Calculations on W2MoRu (Fm-3m) with GGA-PBEsol yield an average volume per atom of 15.1 A^3/atom. Calculations on tetragonal Ag₂ZnPbTe₄ (I4̄2m) (at 4 GPa) with DFT-LDA yield an average volume per atom of 29.2 A^3/atom. Calculations on tetragonal ordered Ta₀.₅Nb₁.₅Se (P4mm) with r²SCAN+D3(BJ) yield an average volume per atom of 18.7 A^3/atom. With r²SCAN+D3(BJ), we obtain for tetragonal calcium selenogallate (P4̄2m) an average volume per atom of 28.5 A^3/atom. Experiment gives CaGa2Se4 (Fddd) a volume of 25.00 Å³/atom (diffraction). With r²SCAN, we obtain for cubic MgHfF₆ (Fm3̄m) an average volume per atom of 15.7 A^3/atom. With optB88-vdW, we obtain for orthorhombic TaZr₃C₂N₂ (Cmmm) an average volume per atom of 12.1 A^3/atom. Calculations on Rb2CrF5 (P4/mmm) (+3% biaxial strain in the (001) plane) with HSE yield an average volume per atom of 20.5 A^3/atom. In experiments on unstrained Rb2CrF5 (Pnma), the volume is 16.11 Å³/atom (diffraction). Calculations on orthorhombic Ti₂Zn₃Ga (Pmm2) with GGA-PBEsol yield an average volume per atom of 14.7 A^3/atom. Calculations on monoclinic Pb₇Sn₃ (C2/m) with BEEF-vdW yield an average volume per atom of 31.9 A^3/atom. With EAM (force field), we obtain for tetragonal Ta₂Ag (P4/nmm) (remark: doubtful: it relaxed to a cell whose proportions differ from the given one's by over 8%) an average volume per atom of 18.2 A^3/atom. With r²SCAN, we obtain for tetragonal Sr₂Ir₂InSi (P4mm) an average volume per atom of 24.4 A^3/atom. With vdW-DF3-opt1, we obtain for tetragonal HfRhPtSi (I4̄m2) an average volume per atom of 15.3 A^3/atom. With HSE, we obtain for monoclinic Y₂AlN (C2/m) an average volume per atom of 20.1 A^3/atom. Calculations on rhombohedral IGZO (R3m) (+0.75% uniaxial strain along [1-100]) with PET-OMat-S (machine-learned potential) yield an average volume per atom of 12.2 A^3/atom. With PET-OMAD-S (machine-learned potential), we obtain for SrAg2Se2 (P-3m1) an average volume per atom of 23.7 A^3/atom. With GGA-PBEsol, we obtain for monoclinic K₂Pd₂PtTe₄ (C2/m) an average volume per atom of 29.4 A^3/atom. Calculations on antiperovskite Co₃ZnC with DFT-LDA yield an average volume per atom of 9.8 A^3/atom. With HSE12s, we obtain for tetragonal Ag₂CuAuGa₈ (I4/mmm) an average volume per atom of 18.7 A^3/atom. With DFT-LDA, we obtain for cubic PtZnIn (F4̄3m) an average volume per atom of 18.7 A^3/atom. Calculations on monoclinic Li₅NbO₅ (C2/m) with GGA-PBEsol yield an average volume per atom of 9.6 A^3/atom. With r²SCAN, we obtain for orthorhombic germanium diselenide (Pbcn) an average volume per atom of 24.5 A^3/atom. With MACE-MPA-0 (machine-learned potential), we obtain for orthorhombic MgIn₃ (Fmmm) (remark: doubtful) an average volume per atom of 25.2 A^3/atom. Calculations on cubic Sc₆SiGeC₂ (Fm3̄m) with DFT-LDA yield an average volume per atom of 16.4 A^3/atom. Calculations on orthorhombic AgInGa (Ima2) with PET-OMAD-S (machine-learned potential) yield an average volume per atom of 19.7 A^3/atom.